| formula | space group | system | measured | theory | remark | result |
|---|---|---|---|---|---|---|
| SnSi₄C₃Ge₂ | #44 | +1% biaxial strain in (100), no Poisson relaxation | - | r2SCAN+rVV10 | - | average DOS within approximately ±0.2 eV of the Fermi level 0.144 states/eV per atom; total energy per atom referenced to zero strain 1.093 meV atom⁻¹; average in-plane stress (tensile positive) 1.182 GPa |
| C₆H₁₂Te₂ | #2 | with the lattice vectors of C₆H₁₂Se₂ | - | RS-DDH+SOC | - | calculated E_g 2.38 eV |
| LaIrH₆ | #166 | with the lattice vectors of LaCrH₆ | - | PBEsol | - | bulk modulus 76 GPa |
| CuP₂VS₆ | #13 | - | - | rev-vdW-DF2 | not the ground state | atomic volume 18.8 Å^3/atom |
| PbZnS₂O₈ | #147 | - | - | LDA | doubtful: it includes the strain energy of another functional's geometry | formation enthalpy -1.75 eV atom⁻¹ |
| Ti2MoWPt2Al10 | Fmm2 | at 5 GPa | - | r2SCAN | - | average DOS within approximately ±0.4 eV of the Fermi level 0.466 states/eV per atom |
| NiSiP₂ | #46 | - | - | r2SCAN | - | formation enthalpy -0.28 eV atom⁻¹ |
| Ba₂ZnAl | #44 | -0.75% isotropic strain within the (100) plane | - | PBEsol | - | average in-plane stress (tensile positive) -0.506 GPa |
| SiSe₂ | #164 | +0.75% isotropic strain within the (0001) plane | - | rVV10 | - | hole effective mass (harmonic mean over directions) 0.395 m_0; total energy per atom referenced to zero strain 1.227 meV atom⁻¹; average in-plane stress (tensile positive) 1.202 GPa |
| A7 P | - | -3% isotropic strain within the (0001) plane | unstrained P (black phosphorus, Cmce): band gap = 0.3 eV (direct) | HSE12s | - | calculated E_g 0.00 eV |
| TiPd₅Si | #123 | - | - | optB88-vdW | - | formation enthalpy -0.63 eV atom⁻¹ |
| Sc2CoSn | P4/mmm | - | - | HISS | - | average DOS within approximately ±0.2 eV of the Fermi level 0.340 states/eV per atom; spin polarization ratio near the Fermi energy -3.64 % |
| wolframite-type NiMoO₄ | - | external pressure of 10 GPa | NiMoO4 (C2/m) at ambient pressure: ordered moment = 1.62 μB (for Ni, 1.5 K, neutron powder diffraction) | mTASK | - | largest local magnetic moment (spin contribution) 1.699 μB |
| Ba₂Fe₂OSe₂Cl₂ | #139 | - | - | CHGNet 0.3.0 (machine-learned potential) | - | single-crystal elastic constant C44 16.74 GPa; ν_H 0.374 |
| Na₄CdAs₂ | #166 | - | - | r2SCAN | - | atomic volume 28.3 Å^3/atom |
| NbW₂Mo₃Co₇ | #160 | -3.6% biaxial strain in (0001), no Poisson relaxation | - | PBEsol | - | average DOS within approximately ±0.4 eV of the Fermi level 1.118 states/eV per atom; largest local magnetic moment (spin contribution) 0.000 μB; total energy per atom referenced to zero strain 79.63 meV atom⁻¹; average in-plane stress (tensile positive) -30.56 GPa |